DFT results

## Cd2HgTe3 (P-4m2), neutral Te-on-Hg antisite, 24-atom cell
HSE06 results
computed widest gap in the density of states around EF: 0.876 eV
computed HOMO-LUMO energy gap ΔEHL: 0.876 eV

## hafnium trisulfide (HfS3) (P21/m, #11)
rev-vdW-DF2 results
computed widest gap in the density of states around EF: 1.029 eV
computed HOMO-LUMO energy gap ΔEHL: 1.029 eV
measured: band gap 2.45 eV (monoclinic P2_1/m, single crystal, UV-VIS absorption)

## InSr2NaBr6 (R3, #146)
HSE06 results
computed widest gap in the density of states around EF: 4.205 eV
computed HOMO-LUMO energy gap ΔEHL: 4.205 eV

## Al4GaIn2P7 (Imm2, #44), thallium-for-indium substitution, 1 in 4
HSE06 results
computed widest gap in the density of states around EF: 1.968 eV
computed HOMO-LUMO energy gap ΔEHL: 1.968 eV

## Ni3Se4O10Cl2 (C2/m, #12), neutral nickel vacancy defect (site 2 of 2), 38-atom cell
HSE06 results
remark: not the ground state
computed widest gap in the density of states around EF: 2.275 eV
computed HOMO-LUMO energy gap ΔEHL: 1.129 eV
total spin magnetic moment of the cell: 8 μ_B
maximum local spin moment: 1.747 μ_B

## AlGa6P3As4 (Cm, #8), neutral aluminum self-interstitial, 42-atom cell
TASK results
remark: doubtful: a label or description may not fit the structure that was computed
computed widest gap in the density of states around EF: 1.563 eV
computed HOMO-LUMO energy gap ΔEHL: 0.000 eV

## PbBi2CdO6 (R3, #146), nitrogen-for-oxygen substitution (site 1 of 2), 1 in 24
HSE06 results
remark: doubtful: the cells may differ in a second way, such as a distortion that only some of them made, so their differences needn't come from the stated change
computed widest gap in the density of states around EF: 1.978 eV
computed HOMO-LUMO energy gap ΔEHL: 1.978 eV

## ordered Ga0.25Al0.75Sb (Cc, #9)
r2SCAN+SOC results
computed widest gap in the density of states around EF: 1.118 eV
computed HOMO-LUMO energy gap ΔEHL: 1.118 eV

## Fe2HfBa3O9 (P-3m1, #164), neutral oxygen self-interstitial, 30-atom cell
r2SCANh results
remark: doubtful: the run may have ended in a false, metastable or unconverged electronic or spin state
computed widest gap in the density of states around EF: 0.323 eV
computed HOMO-LUMO energy gap ΔEHL: 0.323 eV
total spin magnetic moment of the cell: 8 μ_B
maximum local spin moment: 3.635 μ_B

## K3Nb2BiO9 (P-3m1)
DD-RSH-CAM results
computed widest gap in the density of states around EF: 3.326 eV
computed HOMO-LUMO energy gap ΔEHL: 3.326 eV

## Cd4Mg2SeTe5 (P3m1, #156), neutral cadmium-on-tellurium antisite (site 2 of 5), 48-atom cell
DD-r2SCANH results
computed widest gap in the density of states around EF: 0.962 eV

## Na4MgSi2Se6 (C2), neutral Na vacancy (site 3 of 4), 26-atom cell
r2SCAN results
computed widest gap in the density of states around EF: 3.249 eV
computed HOMO-LUMO energy gap ΔEHL: 0.000 eV
measured: undoped Na4MgSi2Se6 (monoclinic, C2): band gap 2.85 eV

## Cs2SnSb2 (C2/c)
HSE06 results
computed widest gap in the density of states around EF: 1.260 eV
computed HOMO-LUMO energy gap ΔEHL: 1.260 eV

## NiCsC3N3S3 (P21/c, #14), neutral nitrogen vacancy defect (site 2 of 3), 44-atom cell
HSE06 results
computed widest gap in the density of states around EF: 1.838 eV
computed HOMO-LUMO energy gap ΔEHL: 1.838 eV
total spin magnetic moment of the cell: 7 μ_B
maximum local spin moment: 1.701 μ_B

## K2TiO3 (Cmcm), Sr substituting for K, 1 in 12
HSE06 results
computed widest gap in the density of states around EF: 3.709 eV
computed HOMO-LUMO energy gap ΔEHL: 1.611 eV
total spin magnetic moment of the cell: 1 μ_B
maximum local spin moment: 0.578 μ_B

## Na3Fr2Br5 (C2/m, #12), neutral sodium vacancy defect (6-fold site), 30-atom cell
HSE06 results
computed widest gap in the density of states around EF: 4.604 eV
total spin magnetic moment of the cell: 1 μ_B
maximum local spin moment: 0.184 μ_B

## Al4B2As3Sb3 (Cm, #8), germanium-for-antimony substitution (site 2 of 3), 1 in 9
r2SCAN results
computed widest gap in the density of states around EF: 0.254 eV
computed HOMO-LUMO energy gap ΔEHL: 0.000 eV

## alpha-mercury sulfide
r2SCAN0 results
computed widest gap in the density of states around EF: 3.069 eV
computed HOMO-LUMO energy gap ΔEHL: 3.069 eV
measured: band gap 2.0 eV (red form)

## 4H-SnS2 (P63mc), Re substituting for Sn, 1 in 8
r2SCAN-L results
remark: doubtful
computed widest gap in the density of states around EF: 0.219 eV
measured: undoped SnS2 (4-layer polytype, P63mc): band gap 2.22 eV (optical absorption)

## Al3Ga5AsSb7 (Pmm2, #25)
HSE06 results
computed widest gap in the density of states around EF: 0.892 eV
computed HOMO-LUMO energy gap ΔEHL: 0.892 eV

## Mg8SiGe3 (Pm-3m)
HSE06 results
computed widest gap in the density of states around EF: 0.486 eV
computed HOMO-LUMO energy gap ΔEHL: 0.486 eV

## Zn2SiO5 (Imm2, #44)
MS1 results
computed widest gap in the density of states around EF: 2.970 eV
computed HOMO-LUMO energy gap ΔEHL: 2.970 eV

## In2RbCsO2 (Cm, #8), neutral interstitial hydrogen atom, 36-atom cell
HSE06 results
computed widest gap in the density of states around EF: 0.860 eV
computed HOMO-LUMO energy gap ΔEHL: 0.860 eV
total spin magnetic moment of the cell: 1 μ_B
maximum local spin moment: 0.103 μ_B

## GaAl5N6 (P3m1), C substituting for N (site 5 of 6), 5.56% C
HSE06 results
computed widest gap in the density of states around EF: 3.894 eV
computed HOMO-LUMO energy gap ΔEHL: 0.000 eV
total spin magnetic moment of the cell: 1 μ_B
maximum local spin moment: 0.312 μ_B